First-principles data

Task: estimate the HSE06 result for Pb4SnS4Te [No. 160].
Answer: calculated smallest direct gap 0.569 eV

Q: What does PBEsol+DMFT give for Nb4W2CoNi [No. 166] (biaxially strained by +1% in the (0001) plane)?
A: The largest lasting moment of a d shell in the paramagnet is 0.690 μB, the largest instantaneous moment of a d shell is 1.736 μB and the mass enhancement of the quasiparticles is 1.562.

Task: estimate the r²SCAN result for BaTiP2 [R-3m].
Answer: elastic constant C13 54.10 GPa, elastic constant C33 151.0 GPa, elastic constant C44 57.59 GPa, Poisson's ratio (Hill average) 0.264, longitudinal speed of sound in a polycrystal 5.366 km/s and transverse speed of sound in a polycrystal 3.037 km/s

Q: What does GGA-PBEsol give for Fe2Ni9Pb [No. 123] (lattice parameters set to Fe2Ni9Ge values)?
A: The density of states within about 0.4 eV of the Fermi level is 0.782 states/eV per atom, the spin polarisation near the Fermi level is -40.14 %, the shear modulus (Hill average) is 106.8 GPa, the Young's modulus (Hill average) is 283.3 GPa, the elastic constant C11 is 375.8 GPa and the elastic constant C12 is 229.4 GPa.

Experimentally, WP2 (Cmc21) has a volume of 14.64 Å³/atom (diffraction).
Task: estimate the r²SCAN result for WP2 [I4/mcm].
Answer: volume 14.6 Å³/atom

Task: estimate the HISS+SOC result for Nb2GaC MAX phase [P63/mmc] (-1% uniaxial strain along [0001]).
Answer: density of states within about 0.2 eV of the Fermi level 0.336 states/eV per atom, energy relative to the unstrained cell 1.036 meV/atom and uniaxial stress, positive in tension -2.060 GPa

Task: estimate the GGA-PBEsol result for Co2AlSn [No. 63].
Answer: volume 13.1 Å³/atom

Task: estimate the rVV10 result for C4H5F3O3 [No. 2] (external pressure of 6 GPa) (remark: doubtful).
Answer: hole mass (harmonic mean over directions) 2.421 m_e

Q: What does GGA-PBEsol give for Rb2PbI4 [No. 12]?
A: The mean electron mass is 0.47 m_e.

Q: What does rVV10 give for C5H4N2O3S2 [P-1] (remark: doubtful)?
A: The hole mass (harmonic mean over directions) is 1.863 m_e.

Q: What does r²SCAN give for CuGe [No. 198]?
A: The energy of formation is 0.30 eV/atom.

Q: What does GGA-PBEsol give for TaNbAu8Ag2 [No. 123] (uniaxially strained by +0.75% along [001])?
A: The density of states within about 0.4 eV of the Fermi level is 0.461 states/eV per atom and the uniaxial stress, positive in tension is 0.374 GPa.

Task: estimate the PET-OMat-S (machine-learned potential) result for Sc3Ga2Al2N7 [R3m].
Answer: energy of formation -1.16 eV/atom

Task: estimate the r²SCAN result for Zr6AuSn [No. 200].
Answer: density of states within about 0.2 eV of the Fermi level 0.628 states/eV per atom, shear modulus (Hill average) 64.57 GPa, Young's modulus (Hill average) 163.1 GPa, elastic constant C11 227.3 GPa, elastic constant C12 58.19 GPa and elastic constant C44 53.84 GPa

Q: What does HSE06 give for BaYCrNiO5 [P4mm]?
A: The net moment is 0.33 μB/atom.

Q: What does rVV10 give for Mn2Ga2Se5 [No. 164] (remark: not the ground state)?
A: The density of states within about 0.2 eV of the Fermi level is 0.276 states/eV per atom, the largest spin moment on one atom is 4.167 μB, the magnetocrystalline anisotropy (positive for an easy axis) is 0.092 meV/atom, the magnetocrystalline anisotropy per volume (positive for an easy axis) is 0.620 MJ/m³, the orbital moment of the most magnetic element is 0.019 μB and the shear modulus (Hill average) is 19.02 GPa.